First-principles data

compound, space group, system, lab value, method, remark, result
Mn3Ge7, Im-3m, -, -, DFT (r2SCAN), -, largest atomic moment 2.13 μB; magnetisation 0.00 T; size of the spin polarisation at Fermi level 0.00 %; lead of parallel spins over the best other order -66 meV per magnetic atom
MgSi, "Cmcm, no. 63", without spin polarization, -, DFT (r2SCAN), -, formation energy 0.12 eV per atom
Sc29Ta8Ag38Al5, "P4/mmm, no. 123", -, -, DFT (r2SCAN), -, volume 18.9 Å³ per atom
BaMn3S4, "Ama2, no. 40", -, -, DFT (r2SCAN), -, magnetic moment 0.00 μB per atom
CaRuO5, P21/c, -, -, DFT (r2SCAN), -, volume 13.7 Å³ per atom
Na4HgNiO3, "P4/mmm, no. 123", -, -, DFT (r2SCAN), -, formation energy -1.13 eV per atom
BeAlVO4, "Pnma, no. 62", -, -, r²SCAN+U, -, bulk modulus 224 GPa
CaZnUO5, "Pm, no. 6", -, -, DFT (r2SCAN), -, volume 12.5 Å³ per atom
FeSn2, I4/mcm, -, "ordered moment = 1.7 μB (for Fe, 5 K, magnetic structure in MAGNDATA)", DFT (r2SCAN), -, largest atomic moment 2.50 μB; magnetisation 0.00 T; size of the spin polarisation at Fermi level 0.00 %; lead of parallel spins over the best other order -63.4 meV per magnetic atom
RbSc2PS2, P-3m1, -, -, hybrid DFT (HSE06), -, calculated least direct gap 2.34 eV
MgCo2Ga, Fm-3m, -, -, DFT (r2SCAN), -, volume 12.9 Å³ per atom
BaCoO2, "C2, no. 5", (310) surface, -, DFT (r2SCAN), may be polar, surface energy 0.73 J/m²
hematite (iron sesquioxide), -, -, "smallest direct gap = 2.58 eV (corundum, photoelectrochemical spectral response), density = 5.26 g/cm³ (hematite, from specific gravity)", HSE06+D3, -, calculated least direct gap 3.43 eV; density 5.36 g/cm³
Cu5CoSc6O13, P3m1, -, -, r²SCAN+U, -, volume 12.4 Å³ per atom
Au2Sn2O3, "P1, no. 1", -, -, r²SCAN+rVV10, -, density 10.95 g/cm³; energy above competing phases 46 meV/atom; cohesive energy 4.53 eV/atom
Cu2RhTiO6, "Pnnm, no. 58", -, -, DFT (r2SCAN), -, density 5.89 g/cm³; energy above competing phases 55 meV/atom; cohesive energy 5.03 eV/atom
ZnGa2SiAs4, "I-4, no. 82", -, -, a fit to the RPA's screening (on r²SCAN's bands), -, inverse range of the screening 1.21 Å⁻¹
MnOs2O6, "P4_2/mnm, no. 136", -, -, r²SCAN+U, -, magnetic moment 0.00 μB per atom
ZrSn2O4, "I4/mmm, no. 139", -, -, an optimally tuned hybrid with spin-orbit coupling, -, calculated band gap 1.75 eV
Ba5SrNd2Fe4O15, "Cc, no. 9", -, -, r²SCAN+U+rVV10, 4f moments left out; the magnetic order is undecided, magnetic moment 0.37 μB per atom
Sc3O4, P2/c, -, -, DFT (r2SCAN), -, volume 12.1 Å³ per atom
CuFeRh2O5, "P-6m2, no. 187", -, -, r²SCAN+U, -, "gain of the lowest order found, collinear or not, over the try's own 19.1 meV per magnetic atom; gain of a non-collinear order with the crystal held 23.7 meV per magnetic atom; angle between the nearest spins that lie on no one line 120 °; gain of a non-collinear order over the lowest collinear one 19.1 meV per magnetic atom; gain of a non-coplanar order over the lowest flat or collinear one 0.0 meV per magnetic atom; magnetisation with spins free to turn 0.00 T"
Fe2O2(OH)2·H2O, P21, -, -, r²SCAN+U+rVV10, -, bulk modulus 100 GPa
ThMn2Ge2, "I4/mmm, no. 139", -, -, DFT (r2SCAN), -, density 8.58 g/cm³; energy above competing phases -126 meV/atom; cohesive energy 4.63 eV/atom; states at Fermi level 0.26 per eV per atom
NaMgSi3N5, "P2_1, no. 4", -, -, DFT (r2SCAN), -, formation energy -1.20 eV per atom
Ni6V2O11, "P-3, no. 147", -, -, r²SCAN+U, -, bulk modulus 45 GPa
Bi2GeS5, "Pbca, no. 61", -, -, r²SCAN+rVV10, -, density 5.56 g/cm³; energy above competing phases 41 meV/atom; cohesive energy 3.46 eV/atom
RuVO4, I41md, -, -, a test of r²SCAN+U's magnetic order (no splitting calculated), not an altermagnet, mean altermagnetic splitting in HSE06 0.000 eV
Ca2Ni7, R-3m, -, -, DFT (r2SCAN), the magnetic order is undecided, magnetic moment 0.33 μB per atom
Li3YMn2Zr2N6, "Pc, no. 7", -, -, a test of r²SCAN's magnetic order (no splitting calculated), not an altermagnet, mean altermagnetic splitting in HSE06 0.000 eV
AgSn2Bi3, "R-3m, no. 166", -, -, r²SCAN+rVV10, -, formation energy 0.05 eV per atom
Fe7Ga4Al4, "P-43m, no. 215", "double counting: fixed, bands: pbesol, kelvin: 600", -, PBEsol+DMFT at 600 K with a fixed double counting, -, "magnetic ions' share of the states at the poorer edge of the gap by DMFT, taken as 0 if there is no gap or a wide band sets it 0.00 %"